At the r²SCAN level, Ti₃Co₂Ir₃ [P-62m] shows a lowest zone-center optical phonon frequency (negative if imaginary) of 86.18 1/cm.
According to GGA-PBEsol, Gd₃GaC [Pm-3m] has an electronic density of states near the Fermi level (within about 0.2 eV) of 0.523 states/eV per atom, a spin polarisation near the Fermi level of -16.75 % and a largest on-site spin moment of 6.915 μ_B.
According to r²SCAN, chalcopyrite cadmium germanium diarsenide (under +1.2% shear between [001] and [110]) has a lowest zone-center optical phonon frequency (negative if imaginary) of 46.72 1/cm.
At the LDA level, Y₃N₂ [R-3m] shows a volume per atom of 17.6 Å³ per atom.
At the vdW-DF2 level, Ge₃In₂S₆ [R3m] shows an electronic density of states near the Fermi level (within about 0.4 eV) of 0.167 states/eV per atom.
At the MACE-MPA-0 (machine-learned potential) level, TiN [Pm-3m] shows a volume per atom of 11.7 Å³ per atom. In experiments on TiN (Fm-3m), the volume is 9.49 Å³/atom (diffraction).
At the HSE06 level, CdBe3S3Se [Pmm2] (+1.5% uniaxial strain along [100]) shows a lattice parameter along the a axis of 3.666 Å, a unit cell dimension b of 3.611 Å, a unit-cell edge length c of 10.59 Å, a volumetric mass density of 3.727 g/cm³, a mean nearest-neighbour distance of 2.197 Å and a minimum first-shell coordination distance d_min of Cd of 2.504 Å.
According to MS2, KBeSb [P-6m2] has a calculated lowest direct bandgap of 1.616 eV.
At the LDA level, AlNbPt2 [P4/mmm] shows a Θ_D (elastic) of 333.4 K.
At the r²SCAN level, TiRh₇ [Fm-3m] (+3% (001) biaxial strain, out-of-plane dimension fixed) shows a mean nearest-neighbour distance of 2.734 Å, a minimum first-shell coordination distance d_min of Rh of 2.734 Å and a distance from Rh to its farthest first-shell neighbor of 2.774 Å.
According to PET-OMat-S+D3(BJ) (machine-learned potential), barium metaantimonate [Pbam] has a volume per atom of 13.9 Å³ per atom. As measured, BaSb2O6 (P-31m) has a volume of 15.59 Å³/atom (294 K, diffraction).
At the GGA-PBEsol level, Zr₆InSi [Pm-3] shows a heat of formation of -0.32 eV/atom.
According to r²SCAN, Mn₃FeNi₂ [P4/mmm] (-3% biaxial strain parallel to (110)) has an out-of-plane strain ε_⊥ for the (110) orientation of 3.603 %.
At the r²SCAN level, PtAuZn [I4mm] shows an in-plane ρ_0 × λ (⊥ c) of 10.26 10⁻¹⁶ Ω m² and a c-axis resistivity scaling figure of merit (ρ_0λ) of 10.20 10⁻¹⁶ Ω m².
At the MACE-MPA-0 (machine-learned potential) level, CaTiNi₂ [P4/mmm] shows a bulk modulus B of 81 GPa.
At the HSE06 level, Sr₂AsI [R-3m] (+3% [1-100] uniaxial strain) (remark: without LO-TO splitting) shows a highest-frequency Γ mode without LO–TO splitting of 152 1/cm.
At the r²SCAN level, MnHfF₆ [R-3] (remark: doubtful: the cell may not be fully relaxed) shows a volume per atom of 17.1 Å³ per atom.
At the HSE06 level, AgCd₂BO₄ [I-42m] shows a volume per atom of 12.5 Å³ per atom.
At the PET-OMat-S (machine-learned potential) level, Cu₆BSn₂ [Fm-3m] (remark: without LO-TO splitting) shows a highest-frequency Γ mode without LO–TO splitting of 492 1/cm.
According to LDA, RbKH₂I₄ [I222] has a volume per atom of 32.3 Å³ per atom.
According to TPSS, SnSi₇ [P-4m2] (-0.5% biaxial strain parallel to (001)) has a volume per atom of 21.7 Å³ per atom.
According to HSE06, MgZn₂O₃ [I-4m2] (-1% biaxial strain parallel to (001)) has a calculated lowest direct bandgap of 3.160 eV. Experiment gives MgZn2O3 (alloy, P63mc) a band gap of 3.99 eV (film, optical transmission).
At the LDA level, C15 NbCo2 [Fd-3m] (+3% uniaxial strain along [111], other dimensions held) shows an electronic density of states near the Fermi level (within about 0.2 eV) of 1.593 states/eV per atom, an E_strained − E_unstrained of 14.83 meV per atom and a stress along the uniaxial loading direction (positive for tension) of 12.66 GPa.
According to r²SCAN-L, LaSi2 [P6/mmm] has a heat of formation of -0.62 eV/atom. Experimentally, LaSi2 (I41/amd) has a formation enthalpy of -183 kJ/mol (298 K).